Computed values

PdSn2 (Pm-3m) by DFT-r2SCAN → ΔEf -0.3 eV/atom [measured: PdSn2 (I41/acd): formation enthalpy = -150 kJ/mol (at 300 K, by direct drop calorimetry)]
Zn2PCl (I-42d) by DFT-r2SCAN → ΔEf -0.7 eV/atom
LaTa2O6 (#12) by r2SCAN+rVV10 → ΔEf -3.3 eV/atom
NiPdGe (#189) by DFT-r2SCAN → ΔEf -0.4 eV/atom
KLiPt3Zn2Ga3 (#129) by r2SCAN+rVV10 → ΔEf -0.5 eV/atom
TlIn11Hf2(BO3)14 (#148) by DFT-r2SCAN → ΔEf -2.4 eV/atom
K4Zr3Se6 (R-3m) by r2SCAN+rVV10 → ΔEf -1.4 eV/atom
K2Si7As6 (#12) by r2SCAN+rVV10 → ΔEf -0.3 eV/atom
MgRu30Zn4Si (P-1) by DFT-r2SCAN → ΔEf 0.0 eV/atom
Sr5Ca3Nb8Si4O28 (#1) by DFT-r2SCAN → ΔEf -3.0 eV/atom
ZrTiGeO6 (#150) by DFT-PBEsol → ΔEf -2.8 eV/atom
CuTi4Se8 (#164) by r2SCAN+rVV10 → ΔEf -1.2 eV/atom